Calculated properties

| formula | symmetry | system | functional | remark | result | experimental value |
|---|---|---|---|---|---|---|
| SrCuF4 | I4/mcm | - | PBEsol | - | average volume per atom 14.1 Å³ per atom | volume 14.16 Å³/atom (diffraction) |
| CdZn3Se2Te2 | Pmm2 | - | optB88-vdW | - | theoretical minimum direct band gap 0.565 eV | - |
| orthorhombic Na2PtS2 | Immm, #71 | +1.6% [010] uniaxial strain, lateral dimensions fixed | HSE06 | - | ⟨dNN⟩ 2.608 Å; shortest Pt nearest-neighbour distance 2.351 Å; maximum distance from Pt to its first-shell neighbors 2.351 Å | - |
| orthorhombic CeFeSi2 | Cmcm, #63 | - | PBEsol | - | electronic DOS in a window of about ±0.2 eV centered on the Fermi energy 1.231 states/eV per atom | - |
| monoclinic ordered Ga0.75Al0.125In0.125As0.875Sb0.125 | Cm, #8 | -1.5% [001] uniaxial strain, lateral dimensions fixed | vdW-DF2 | doubtful: the gap is so narrow that the bands may be crossed or inverted | theoretical Eg 0.11 eV | - |
| T-GdTaO4 | - | - | r²SCAN | - | electron band mass 3.78 m0 | - |
| trigonal RbLiIrCl6 | P312, #149 | - | LDA | - | net magnetization 0.10 μB per atom | - |
| tetragonal Ir12Co2Ni | I4/m, #87 | +0.8% (001) biaxial strain | MACE-MPA-0 (machine-learned potential) | - | average volume per atom 13.9 Å³ per atom | - |